DFT results

Q: What does M06-HF give for alpha-Bi2SeO5?
A: The calculated E_g^dir is 10.17 eV.

Q: What does CAM-B3LYP give for ordered GaAs0.5Sb0.5 (Cm) ([100] axis strained uniaxially by +3%)?
A: The calculated E_g^dir is 2.853 eV.
As measured, unstrained GaAs0.5Sb0.5 (alloy, F-43m) has a band gap of 0.81 eV.

Q: What does PBEsol0+SOC give for SrBaS2O8 (R-3)?
A: The calculated E_g^dir is 8.668 eV.

Task: estimate the HSE06 hybrid DFT result for the radium strontium oxide Ra4SrO5 (I4/m) (using the Ba4SrO5 cell parameters).
Answer: calculated E_g^dir 3.090 eV

Task: estimate the B1WC result for the silver cadmium zirconium sulfide Ag2CdZrS4 (I-42m).
Answer: calculated E_g^dir 2.521 eV

Q: What does HSE12s give for ZnCd5SSe5 (R3) (+1% (0001) biaxial strain, out-of-plane dimension fixed)?
A: The calculated E_g^dir is 1.819 eV, the ΔE vs. the undeformed cell is 2.084 meV per atom and the average of the two in-plane principal stresses (tension taken as positive) is 1.205 GPa.

Task: estimate the DFT-LDA result for TaCu3Se2Te2 (Cmm2).
Answer: calculated E_g^dir 1.564 eV

Q: What does DFT-LDA give for Ga4In2PAs5 (Pmm2) ([001] axis strained uniaxially by -3.6%)?
A: The calculated E_g^dir is 0.176 eV.

Q: What does GW (G0W0 from r2SCAN) give for cubic SrCl2 ([110] axis strained uniaxially by -0.8%)?
A: The calculated E_g^dir is 8.246 eV.
Measurements on unstrained SrCl2 (Fm-3m) find a band gap of 7.5 eV.

Task: estimate the SCAN+rVV10 result for Ba2SnO4 (Fddd).
Answer: calculated E_g^dir 3.093 eV

Q: What does r2SCAN meta-GGA give for the tin tantalum niobium oxide Sn2TaNbO7 (Cm) ([001] axis strained uniaxially by +2%)?
A: The calculated E_g^dir is 2.164 eV.

Q: What does B3LYP give for Sr3Zn2P4 (C2/m) (on the lattice of Ba3Zn2P4)?
A: The calculated E_g^dir is 1.018 eV.

Task: estimate the LAK result for trigonal NbLiO3.
Answer: calculated E_g^dir 4.046 eV
When NbLiO3 (R3c) is measured, the smallest direct gap is 4.0 eV (single crystal, 298 K, direct transition).

Task: estimate the GLLB-SC result for chalcopyrite AlAgSe2 (I-42d) (under 0.5 GPa pressure).
Answer: calculated E_g^dir 2.593 eV
Experiment gives AlAgSe2 (I-42d) at ambient pressure a band gap of 2.7 eV (powder, diffuse reflectance).

Q: What does DFT-LDA give for the strontium lead sulfide Sr4PbS5 (I4/mmm)?
A: The calculated E_g^dir is 1.224 eV.

Task: estimate the DFT (PBEsol) result for the strontium platinum oxide SrPtO3 (Imma) ((100) in-plane biaxial strain of +1%).
Answer: calculated E_g^dir 0.273 eV